1. Cd3HgZn2Te6 [#8]: PET-MAD-S 1.6 (machine-learned potential) cell volume per atom 32.9 Å^3/atom
2. Pt2Cu5Ag [#139]: EAM (force field) cell volume per atom 12.8 Å^3/atom
3. In2Al3PAs4 [#119], at a pressure of 2 GPa: PBEsol+D3(BJ) cell volume per atom 23.0 Å^3/atom
4. In3AlAs2P2 [#35]: DFT-PBEsol cell volume per atom 25.3 Å^3/atom
5. TiMoSe4 [P-6m2]: DFT (LDA) cell volume per atom 19.8 Å^3/atom
6. AcHgO6I [#149], +1% (10-10) biaxial strain: DFT-PBEsol cell volume per atom 15.7 Å^3/atom
7. CsCu2BiCl6 [R-3], -3% uniaxial strain along [0001]: SevenNet-0 (machine-learned potential) cell volume per atom 33.9 Å^3/atom
8. V2TaWGe8 [#2]: DFT (r2SCAN) cell volume per atom 15.0 Å^3/atom
9. MnRh2Al3 [#123]: DFT (r2SCAN) cell volume per atom 13.4 Å^3/atom
10. Cd2Cu2SiGe [#187]: mBEEF cell volume per atom 17.4 Å^3/atom
11. As2ZrO5 [#36]: DFT (r2SCAN) cell volume per atom 15.1 Å^3/atom
12. CaYPt4In2 [#187]: r2SCAN+SOC cell volume per atom 20.2 Å^3/atom
13. Zn4SnS5 [I4/mmm]: DFT-PBEsol cell volume per atom 17.4 Å^3/atom
14. TaW2MoP4 [#156]: optB86b-vdW cell volume per atom 14.8 Å^3/atom
15. β-Si3N4, at a pressure of 6 GPa: r2SCAN+rVV10 cell volume per atom 10.1 Å^3/atom [experiment: Si3N4 (P63/m) at ambient pressure: volume 10.40 Å³/atom (295 K, diffraction)]
16. LaCu4 [#139]: HSE12 cell volume per atom 17.5 Å^3/atom [experiment: LaCu4 (I-4m2): volume 16.92 Å³/atom (diffraction)]
17. Mg3ZnSe2Te2 [#160]: DFT (LDA) cell volume per atom 28.0 Å^3/atom
18. Sc5Co4Ni [#123]: PET-OMat-S (machine-learned potential) cell volume per atom 15.4 Å^3/atom
19. Cd2Al2Se5 [#164]: rVV10 cell volume per atom 25.6 Å^3/atom
20. YGe3 [Pm-3m]: PET-OMAD-S (machine-learned potential) cell volume per atom 19.3 Å^3/atom
21. In4SbPBi2 [#82]: DFT (r2SCAN) cell volume per atom 34.1 Å^3/atom
22. cubic SnO2 [#205]: SCAN cell volume per atom 11.1 Å^3/atom [experiment: SnO2 (P42/mnm): volume 11.92 Å³/atom (diffraction)]
23. AlPSiS [#156]: r2SCAN+D3(BJ) cell volume per atom 21.1 Å^3/atom
24. ordered Ti0.5Hf0.5B [#38]: vdW-DF-cx cell volume per atom 11.7 Å^3/atom